Formula  Symmetry  System  Theory  Result  experiment
CdS  P63mc  -  PBE  volume 26.1 Å³/atom  CdS (F-43m): volume = 24.81 Å³/atom (diffraction)
CuAu-type In0.5Ga0.5P  -  -1% biaxial strain in the (001) plane  LDA  volume 21.8 Å³/atom  -
SnFe6LiGe3  R3m  -  SevenNet-l3i5 (machine-learned potential)  formation enthalpy -0.16 eV per atom  -
PbGe5  C2/m  +3% uniaxial strain along [100], other dimensions held  PBEsol  computed band-gap energy 0.00 eV  -
ordered Si0.5Ge0.25Sn0.25  P-4m2  +1.5% biaxial strain in the (001) plane, other dimensions held  MACE-MPA-0 (machine-learned potential)  strain energy E_s 4.961 meV/atom; mean biaxial stress (tension positive) 2.060 GPa  -
BaFCl  P4/nmm  +2.25% biaxial strain in the (001) plane  r²SCAN  computed band-gap energy 6.06 eV  -
Al2YScO6  R32  -  PBEsol  hole effective mass m_h* harmonically averaged over directions 0.924 m₀  -
α-FeSO4  -  -1.2% uniaxial strain along [100]  LDA+U  computed band-gap energy 3.80 eV  -
InGaPSb  P3m1  -1.2% biaxial strain in the (0001) plane  PBE  lowest ω_opt(Γ) (< 0 if imaginary) 44.97 1/cm  -
AlGaN2  Pmc21  -  PBEsol  volume 10.9 Å³/atom  -
ordered Ti0.25Zr0.75O2  I4/mmm  at 2 GPa  HSE06  computed E_g (direct) 3.344 eV  -
Pb2HfTiO6  P4/mmm  -  r²SCAN  mass per unit volume 9.309 g cm⁻³; avg. NN distance r_NN 2.145 angstrom; unit-cell edge length a 4.049 angstrom; cell parameter along the c axis 8.017 angstrom; mean distance between the hafnium site and the 6 closest atoms 2.045 angstrom  -
HgS  P63mc  -  LDA  volume 24.8 Å³/atom  HgS (F-43m): volume = 25.05 Å³/atom (diffraction)
hexagonal close-packed Ta  -  -  PBEsol  density of states within about 0.2 eV of the Fermi energy 1.229 states/eV per atom; average Fermi velocity 5.185 10⁵ m/s  -
FeCd2AgO4  P2/m  -  SCAN  computed band-gap energy 0.00 eV  -
B3N2Sb  P6_3/mmc  -  rVV10  volume 14.4 Å³/atom  -